Within GGA-PBEsol, TaCr2C (#65) (remark: without LO-TO splitting) is found to have a top optical phonon of 735 cm-1.
La3Co2N6 (#139) was studied in r²SCAN, where its density of states within about 0.4 eV of the Fermi level equals 0.533 states/eV per atom, its spin polarisation near the Fermi level equals -49.04 % and its largest spin moment on one atom equals 0.807 μB.
MgSnH6 (#148) was studied in TASK, where its mean electron mass equals 0.33 m_e.
Cu3Sn (#194) (+1.2% biaxial strain in the (11-20) plane) was studied in r²SCAN, where its volume equals 14.2 Å³/atom. Experimentally, unstrained Cu3Sn (Cmcm) has a volume of 14.29 Å³/atom (293 K, diffraction).
Nb2CoAl3 (#65) was studied in GGA-PBEsol, where its density equals 6.055 g/cm³, its mean distance to the nearest neighbour equals 2.689 Å, its lattice constant a equals 3.770 Å, its lattice constant b equals 11.99 Å, its lattice constant c equals 3.952 Å and its mean distance from the Nb site to its 12 nearest neighbours equals 2.783 Å.
Zr2Ti4GeAs2 (Amm2) was studied in PET-MAD-S 1.6 (machine-learned potential), where its volume equals 17.7 Å³/atom.
Within MACE-MPA-0 (machine-learned potential), orthorhombic CsPbBr3 (-2% uniaxial strain along [001]) is found to have an energy relative to the unstrained cell of 0.717 meV/atom and a uniaxial stress, positive in tension of -0.274 GPa.
Lu2Pt5Si2 (#123) was studied in PET-OMat-S (machine-learned potential), where its shear modulus (Hill average) equals 58.01 GPa, its Young's modulus (Hill average) equals 155.8 GPa, its elastic constant C11 equals 216.2 GPa, its elastic constant C12 equals 112.5 GPa, its elastic constant C13 equals 147.1 GPa and its elastic constant C33 equals 260.0 GPa.
Within r²SCAN, MoW3Rh8 (Cm) (Cm order) is found to have a volume of 14.2 Å³/atom.
Hg5S3Se2 (#8) (+0.8% uniaxial strain along [010]) was studied in r²SCAN, where its energy relative to the unstrained cell equals 0.212 meV/atom and its uniaxial stress, positive in tension equals 0.316 GPa.
Within r²SCAN, Zr2TiV6Mn3 (#71) is found to have a longest distance from V to its first shell of neighbours of 3.178 Å.
CrCo (#187) was studied in MS2, where its density of states within about 0.2 eV of the Fermi level equals 1.198 states/eV per atom and its mean Fermi velocity equals 3.099 10⁵ m/s.
Within LAK, Pt5CuP (#123) (-1.2% uniaxial strain along [100]) is found to have a computed band gap of 0.00 eV.
MgPd4Ag4 (I4/mmm) was studied in GGA-PBEsol, where its density of states within about 0.2 eV of the Fermi level equals 0.351 states/eV per atom.
Within PBEsol+SOC, MgCeCu2 (#194) is found to have a computed band gap of 0.00 eV.
Within GGA-PBEsol, K3CeAs2S8 (#14) (on the lattice of K3CeP2S8) is found to have a largest spin moment on one atom of 0.794 μB.